First-principles data

1. KPd3Te4 [Fmm2]: r²SCAN+rVV10 E_f -0.46 eV atom⁻¹
2. F4Li2Mn [C2/c]: r²SCAN+U cell volume per atom 10.9 Å³/atom
3. Ba8F40GaRh7 [P-1], (1-10) slab: DFT-r2SCAN γ_surf 0.21 J/m²
4. InVO4 [P-1], (11-1) surface: DFT-r2SCAN γ_surf 0.64 J/m²
5. Cd2MgTe4Zn [I-4], (110) slab: r²SCAN+rVV10 γ_surf 0.41 J/m²
6. half-Heusler YPdSb [F-43m]: DFT-r2SCAN cell volume per atom 23.7 Å³/atom
7. As3BaFe3 [P2_1/m]: DFT-r2SCAN E_f -0.47 eV atom⁻¹
8. Ag2Ga2Se3Te [C2]: HSE06+D3 calculated band gap Eg 1.46 eV
9. HfSc3Si8 [Pmm2], (001) slab: DFT-r2SCAN γ_surf 1.59 J/m²
10. Mo5Nb6Os [Immm], (121) slab: DFT-r2SCAN WF 4.09 eV
11. Cd4TeS3 [P-43m], (110) surface, atoms: as cut: r²SCAN+rVV10 semi-local DFT ionization potential (IP) 5.32 eV, E_vac − E_CBM (semilocal DFT) 4.22 eV
12. foordite tin niobate, (110) slab: DFT-r2SCAN γ_surf 0.69 J/m²
13. Bi2LaMg2 [P-3m1]: r²SCAN+rVV10 shear modulus of elasticity 21 GPa, E-modulus 55 GPa
14. BaGeO6Te [P312], ion: O, by: vacancy, directions: 1: r²SCAN (on a learned potential's structures, which DFT didn't relax again where its forces were small, with any size correction from that potential's own relaxations) O vacancy migration barrier along the lowest-energy path 1.41 eV
15. Ba8Nb7O24 [P3m1], (0001) slab: DFT-r2SCAN γ_surf 0.51 J/m²
16. CdMg2Se2Te [Cmc2_1]: NEVPT2 Co²⁺ ⁴T_1(F) absorption band energy 0.672 eV, Co²⁺ ⁴A_2 → ⁴T_1(P) transition energy 2.26 eV
17. AlNa2O4Rh [C2/m], neutral missing oxygen atom (VO): r²SCAN with the RPA's correction V_O formation energy (RPA-corrected) 4.15 eV
18. AlSbSe3 [Cmc21], (010) surface: RPBE RPBE ΔE_ads(*H) 1.09 eV
19. As3Ge2Mg2P [C2]: DFT-r2SCAN calculated Eg^dir 1.43 eV
20. V5Se8 [C2/m]: revTPSS (remark: the magnetic order is undecided) maximum on-site magnetic moment 1.67 μ_B, μ0M 0.10 T, Fermi-level spin polarization magnitude 21 %, lowest energy among non-FM spin configurations, referenced to FM -27 meV per magnetic atom
21. As8CrIn7S32 [C2]: r²SCAN+rVV10 crystal density 3.43 g cm⁻³, energy above the convex hull of competing phases 109 meV atom⁻¹, cohesive energy per atom 3.32 eV atom⁻¹
22. Bi11In20SbSe48 [F222], non-spin-polarized: HSEsol calculated Eg^dir 1.71 eV, crystal density 6.38 g cm⁻³
23. 1T-TiS2 [P-3m1]: r²SCAN+rVV10 cell volume per atom 19.3 Å³/atom; vs expt.: volume 19.14 Å³/atom (diffraction)
24. AlRh2Y2 [Immm]: DFT-r2SCAN E_f -0.94 eV atom⁻¹
25. F6LiRb2Y [Fm-3m], (111) slab: HSE06, as a correction to r²SCAN (remark: about 1.4 eV more on a face of like energy) electron affinity χ calculated with HSE06 -0.67 eV, IP (HSE06, most stable facet) 8.68 eV
26. MnP-type PdSi [Pnma], (013) surface: DFT-r2SCAN WF 4.67 eV
27. BaGe2Mg4 [P4_2/mnm]: DFT-r2SCAN net magnetic moment μ 0.00 μB per atom
28. Ba8Ca7CdF56Mo8 [P1], (02-1) slab: r²SCAN+U γ_surf 0.50 J/m²
29. Zn(OTf)2 (ZnC2S2O6F6) [R-3]: HSE06+D3 E_f -1.54 eV atom⁻¹
30. AlLa3O6 [Cmc2_1]: DFT-r2SCAN crystal density 5.77 g cm⁻³, energy above the convex hull of competing phases 22 meV atom⁻¹, cohesive energy per atom 6.87 eV atom⁻¹
31. Ga2GeS [I-42d]: r²SCANh E_f -0.39 eV atom⁻¹
32. Ag2Ti3 [I4/mmm]: DFT-r2SCAN energy above the convex hull of competing phases 40 meV atom⁻¹, cohesive energy per atom 3.97 eV atom⁻¹, electronic DOS g(EF) 0.83 per eV per atom